CdZn3 (space group Pmm2) by PBEsol → density of states N(E) averaged over approximately E$_F$ ± 0.2 eV 0.269 states/eV per atom, mean magnitude of the group velocity on the Fermi surface 11.01 10⁵ m/s
CaCl2 (space group Fm-3m), +3% biaxial strain in the (001) plane, other dimensions held by PBE+D4 → calculated band gap 4.7 eV; vs expt.: unstrained CaCl2 (Pnnm): band gap 10.5 eV (single crystal, XPS and quantum yield)
trigonal Si$_6$O (space group P$\bar{3}$1c), on the lattice of Ge6O by PBE → density of states N(E) averaged over approximately E$_F$ ± 0.4 eV 0.464 states/eV per atom
monoclinic Zr$_2$TiSnS$_8$ (space group P2/m), +1.5% uniaxial strain along [100], other dimensions held by PBE+D3(BJ) → density of states N(E) averaged over approximately E$_F$ ± 0.4 eV 0.130 states/eV per atom, energy relative to the unstrained structure 1.744 meV/atom, uniaxial stress (+ tensile, − compressive) 1.871 GPa
monoclinic YGaAlN$_3$ (space group Cm), +1.5% uniaxial strain along [100] by PBE → conduction-band effective mass 0.69 m0
tetragonal HfZrNbN$_3$ (space group I4mm), -0.8% biaxial strain in the (001) plane by PBEsol → average volume per atom 11 Å3/atom
hexagonal TaSiC$_2$ (space group P6$_3$mc) by PBEsol → average volume per atom 12 Å3/atom
Mo3P (space group I-42m), +1.6% uniaxial strain along [100] by BLYP → density of states N(E) averaged over approximately E$_F$ ± 0.4 eV 0.712 states/eV per atom
trigonal Zn$_6$S$_5$Se (space group P3m1) by PBEsol → calculated band gap 1.5 eV
cubic TiFe$_2$C (space group Fm$\bar{3}$m) by PBE (remark: doubtful) → density of states N(E) averaged over approximately E$_F$ ± 0.2 eV 0.088 states/eV per atom
cubic Mg$_3$Ni$_3$As$_4$ (space group P$\bar{4}$3m) by PBE → average volume per atom 19 Å3/atom
tetragonal Sr$_2$ZrTiO$_6$ (space group I4/m) by r2SCAN → average volume per atom 13 Å3/atom
tetragonal GaNO$_4$ (space group I$\bar{4}$) by PBEsol → crystal density 3.693 g/cm^3, average nearest-neighbor distance 1.460 angstrom, lattice parameter a 4.535 angstrom, cell parameter along the c axis 6.460 angstrom, mean distance d$_{avg}$ of the 4 nearest atoms from the Ga site 1.870 angstrom
hcp Ag by SCC-DFTB (tight binding) → bulk modulus B 106 GPa; vs expt.: Ag (Fm-3m): bulk modulus 103.8 GPa (300 K, adiabatic)
In$_2$PBr, atomically thin sheet, +2.4% biaxial strain in its plane by GLLB-SC → calculated min. direct gap 1.210 eV
rhombohedral YSc$_4$In$_2$N$_7$ (space group R3m), -2% biaxial strain in the (11-20) plane by PBEsol → lattice parameter a 3.217 angstrom, cell parameter along the c axis 53.88 angstrom, crystal density 6.056 g/cm^3, average nearest-neighbor distance 2.228 angstrom, shortest Y–neighbor distance in the first coordination shell 2.307 angstrom, maximum first-shell bond length around yttrium 2.349 angstrom